Calculated properties

V3C2N [Immm]; MACE-MPA-0 (machine-learned potential); G_Hill 166.6 GPa; modulus of elasticity (Hill average) 425.8 GPa; Poisson's ratio from the Hill-averaged bulk and shear moduli 0.278; longitudinal wave velocity of the polycrystalline aggregate 9.567 km s⁻¹; transverse acoustic velocity vT in polycrystalline form 5.306 km s⁻¹; Debye temperature (elastic) 848.3 K
Sr2ScTaO6 [No. 148]; LC-ωPBE (remark: without LO-TO splitting); highest phonon wavenumber at q = 0 (without LO–TO splitting) 873 cm⁻¹
ZnCd4Se5 [R3m]; PBEsol; electron effective mass m* 0.05 m₀
cupric selenide [No. 59]; LDA (remark: without LO-TO splitting); highest phonon wavenumber at q = 0 (without LO–TO splitting) 258 cm⁻¹; vs measured: CuSe (hexagonal CuSe, P63/mmc): highest zone-centre phonon = 262 cm⁻¹ (powder, micro-Raman spectroscopy)
copper(I) tetracyanoborate [No. 215], +1.2% equibiaxial strain in (111); HISS; calculated VBM–CBM gap 5.46 eV
CaAs2O6 [No. 12]; PBEsol; electron effective mass m* 0.51 m₀
LiSrIrH6 [No. 216]; PBEsol; single-crystal elastic constant C11 79.26 GPa; single-crystal elastic constant C12 25.47 GPa; single-crystal elastic constant C44 -1.24 GPa
Ge7S2Se2Te3 [No. 12]; PBEsol (remark: without LO-TO splitting); highest phonon wavenumber at q = 0 (without LO–TO splitting) 198 cm⁻¹
HfZrGeN [No. 187]; r2SCAN; volume per atom 15.5 Å3/atom
SiGe [P3m1], +3% biaxial strain in the (0001) plane; GFN1-xTB (tight binding); volume per atom 24.2 Å3/atom
CrCu3Te3Se [No. 160]; HSE06; volume per atom 26.0 Å3/atom
VSe [P63/mmc], -1.6% biaxial strain in the (0001) plane; LDA+SOC (remark: not the ground state); average DOS within approximately ±0.2 eV of the Fermi level 1.331 states/eV per atom; maximum atom-resolved spin moment 2.007 Bohr magnetons; magnitude of the largest atomic orbital magnetic moment 0.044 Bohr magnetons
Na2BaSrSb2 [No. 115], cell parameters taken from Na2BaSrAs2; N12 (remark: without LO-TO splitting); highest phonon wavenumber at q = 0 (without LO–TO splitting) 179 cm⁻¹
MoSi2-type Ti2Pd; PBEsol; bulk modulus B0 156 GPa
lutetium oxide fluoride [No. 166]; HSE06+BSE (remark: doubtful); exciton binding energy (lowest direct state) 0.888 eV; index of refraction at 589 nm (excitons included) 1.892
H3S2 [No. 1], P = 1.5 GPa; HSE06+D3; calculated VBM–CBM gap 4.81 eV